We ran HSE06+D3 on a sheet of HfZrS2Se2 (P21/m) (1 layer) and found that its cleavage energy is 0.2 J/m2.
We ran PBEsol on a neutral zirconium interstitial (Zr$_{\mathrm{i}}$) in Hf$_{4}$ZrS$_{2}$Se$_{8}$ (P3m1) (45-atom supercell) (remark: doubtful) and found that its net spin moment of the cell is 0.213 μB and its largest spin moment on one atom is 0.044 μB.
We ran HSEsol+SOC on the CsTiSeS$_{2}$ (100) surface (P-1) (film thickness 21.5 Å) and found that its computed band gap is 1.7 eV.
We ran N12-SX on the SrO (10-11) surface (P6$_{3}$/mmc) (film thickness 11.9 Å) and found that its ionization potential is 5.1 eV.
We ran HSE06 on a neutral vacancy on the oxygen sublattice (VO) (site 2 of 5) in γ-PbGe$_{4}$O$_{9}$ (supercell size: 28 atoms, reference: pure elements) (remark: doubtful: it includes the strain energy of another functional's geometry) and found that its formation energy is 3.9 eV.
When a neutral O vacancy (2-fold site) in CuTi2O5 (C2/c) (32-atom cell) is calculated with HSE06 (remark: doubtful: the result may owe much to the strain of another method's geometry), the computed widest gap near the Fermi level is 1.194 eV and the computed gap between filled and empty levels is 1.194 eV.
We ran SOGGA on neutral antisite gallium on the scandium sublattice (GaSc) (17-fold site) in Sc$_{3}$Cu$_{6}$Ga$_{5}$ (C2/m) (supercell size: 28 atoms, reference: pure elements) (remark: doubtful: it includes the strain energy of another functional's geometry) and found that its formation energy is 2.3 eV.
We ran r2SCAN on C substituting for N (site 5 of 8) in ZnN6 (P1) (1 in 24) and found that its substitution energy is 2.0 eV.
When a gallium-for-tungsten substitution (GaW) (site 2 of 3) in NbW$_{3}$Se$_{4}$Te$_{4}$ (P3m1) (1 out of 9) is calculated with HSE06, the density of states within about 0.4 eV of the Fermi level is 0.310 states/eV per atom.
We ran MS-PBEl on YScSe$_{2}$ (P-3m1) and found that its density of states within about 0.2 eV of the Fermi level is 0.624 states/eV per atom and its mean Fermi velocity is 3.889 10⁵ m/s.
When Mo substituting for Cu in Cu3AsS4 (P-43m) (1 in 12) is calculated with r2SCAN+SOC, the density of states within about 0.4 eV of the Fermi level is 0.341 states/eV per atom.
When TiAlBr$_{2}$Cl$_{4}$ (P-1) is calculated with r2SCAN-L, the magnetic moment is 0.1 μB/atom.
When the (010) surface of Li3TaO4 (C2/m) (6.1 Å film) is calculated with HSE06, the computed band gap is 6.1 eV. In the lab, bulk Li3TaO4 (alloy, Fm-3m) shows a band gap of 4.65 eV.
We ran EV93 on the YScCSe (11-20) surface (R3m) (film thickness 3.6 Å) and found that its electron affinity is 2.2 eV.
When Ga substituting for Au in CrPt6Au (P4/mmm) (1 in 4) is calculated with PBEsol (remark: doubtful), the net spin moment of the cell is 8.103 μB.
We ran PBEsol+DMFT on CsCl-type FeSi and found that its largest lasting moment of a d shell in the paramagnet is 0.121 μB and its largest instantaneous moment of a d shell is 1.552 μB.
We ran optB88-vdW on MgCuP (F-43m) and found that its hole mass (harmonic mean over directions) is 0.226 m_e.
When the Co$_{4}$Ni$_{3}$ (100) surface (Immm) (film thickness 3.6 Å) is calculated with vdW-DF-cx (remark: doubtful: it includes the strain energy of another functional's geometry), the surface energy is 3.3 J/m2.
We ran r2SCAN on Nb$_{2}$IrAl$_{3}$ (P6$_{3}$/mmc) and found that its density of states within about 0.4 eV of the Fermi level is 0.510 states/eV per atom.
When a neutral vacancy on the molybdenum sublattice (VMo) (site 1 of 3) in TiMo$_{5}$IrAg (Pmm2) (32-atom supercell) is calculated with r2SCAN+SOC, the density of states within about 0.4 eV of the Fermi level is 0.926 states/eV per atom.
When bcc W is calculated with MS2, the volume is 16 Å³/atom. Experiment gives W (Im-3m) a volume of 15.85 Å³/atom (298 K, diffraction).
When the In$_{5}$As$_{2}$Sb$_{3}$ (100) surface (Imm2) (film thickness 9.0 Å) is calculated with r2SCAN, the electron affinity is 3.8 eV.
When MgLaZn$_{2}$In (I-4m2) is calculated with PET-MAD-S 1.6 (machine-learned potential), the lowest optical phonon at the zone centre (negative if imaginary) is 78.18 cm⁻¹.
We ran PBEsol on a rhodium-for-strontium substitution (RhSr) in scheelite-type SrMoO$_{4}$ (1 out of 4) and found that its substitution energy is 8.6 eV.
We ran PBEsol on the CdCN$_{2}$ (110) surface (I-42d) (film thickness 6.9 Å) and found that its surface energy is 0.3 J/m2.
When NiPdSi$_{2}$ (P4mm) is calculated with TM, the volume is 13 Å³/atom.
When HfTaN (P4/nmm) is calculated with PBEsol, the elastic constant C33 is 446.3 GPa, the elastic constant C44 is 113.8 GPa, the Poisson's ratio (Hill average) is 0.298, the longitudinal speed of sound in a polycrystal is 5.100 km/s, the transverse speed of sound in a polycrystal is 2.737 km/s and the elastic Debye temperature is 378.9 K.
When the (110) surface of Fe2PtPd (P4/mmm) (5.7 Å film) is calculated with r2SCAN, the density of states within about 0.2 eV of the Fermi level is 0.754 states/eV per atom, the spin polarisation near the Fermi level is -62.13 % and the largest spin moment on one atom is 3.360 μB.
We ran MACE-MPA-0 (machine-learned potential) on a neutral vacancy on the yttrium sublattice (VY) in Y$_{2}$NiAl$_{8}$ (P4/mmm) (supercell size: 33 atoms, reference: pure elements) and found that its formation energy is 2.9 eV.
When the (100) Al1 Ir1 Ni1 Y2 surface (Imm2) (film thickness 4.1 Å) is calculated with PBEsol, the surface energy is 1.5 J/m2.
We ran r2SCAN+D3(BJ) on a scandium-for-hafnium substitution (ScHf) (site 2 of 4) in Hf$_{4}$S$_{5}$Se$_{3}$ (P3m1) (1 out of 12) and found that its substitution energy is 0.5 eV.
We ran optB86b-vdW on Pt2B (P63/mmc) and found that its density of states within about 0.4 eV of the Fermi level is 0.505 states/eV per atom.